DFT results

Formula, Symmetry, Theory, Theoretical Eg [eV], expt.
Li2AgF4, P21/c, HSE, 2.89, -
tetragonal Ga2Te5, "I4/m, tetragonal", HSE, 1.51, "Ga2Te5 (I4/m): smallest direct gap 1.36 eV (film, optical absorption corrected for scattering)"
monoclinic LaWBO6, "P2_1, monoclinic", r2SCAN+rVV10, 4.37, -
CsB3O5, P212121, HSE, 6.96, optical gap 7.42 eV (absorption edge)